DFT results

In the lab, Fe2TiO5 (alloy, Cmcm) shows a band gap of 1.81 eV (diffuse reflectance). monoclinic Fe₂TiO₅ (space group #15) was studied in DFT-r2SCAN, where its calculated largest spacing between adjacent energy levels near the Fermi level equals 1.661 eV and its calculated energy separation between the highest filled and lowest empty states equals 1.661 eV.
Experimentally, undoped V2O5 (Pmmn) has a band gap of 2.3 eV. Within HSE06+D3(BJ), K_V (9-fold site) in β-V₂O₅ (1 of 8 replaced) (remark: doubtful) is found to have a calculated largest spacing between adjacent energy levels near the Fermi level of 1.361 eV.
trigonal ZrTiSnS₆ (space group #156) was studied in BEEF-vdW, where its calculated largest spacing between adjacent energy levels near the Fermi level equals 0.525 eV and its calculated energy separation between the highest filled and lowest empty states equals 0.525 eV.
Within vdW-DF2, Cl_O (site 2 of 4) in monoclinic Ti₃SnO₈ (space group #3) (1 of 32 replaced) is found to have a calculated largest spacing between adjacent energy levels near the Fermi level of 2.309 eV and a calculated energy separation between the highest filled and lowest empty states of 0.000 eV.
Au_Cd in monoclinic AgCdInSe₃ (space group #8) (1 of 6 replaced) was studied in DFT-HSE06, where its calculated largest spacing between adjacent energy levels near the Fermi level equals 0.551 eV and its calculated energy separation between the highest filled and lowest empty states equals 0.000 eV.
Y_Ba in rhombohedral Ba₂SrTeO₆ (space group #148) (1 of 8 replaced) was studied in DFT-HSE06, where its calculated largest spacing between adjacent energy levels near the Fermi level equals 3.624 eV and its calculated energy separation between the highest filled and lowest empty states equals 0.000 eV.
As measured, undoped Ag2CO3 (monoclinic, P21/m) has a band gap of 2.5 eV. Within HSE12s, Ru_Ag in monoclinic Ag₂CO₃ (1 of 12 replaced) (remark: doubtful) is found to have a calculated largest spacing between adjacent energy levels near the Fermi level of 1.079 eV.
Within DFT-PBEsol, Cs_K (site 2 of 3) in monoclinic ordered K₁.₅Na₀.₅CuP (space group #6) (1 of 12 replaced) is found to have a calculated largest spacing between adjacent energy levels near the Fermi level of 0.898 eV and a calculated energy separation between the highest filled and lowest empty states of 0.898 eV.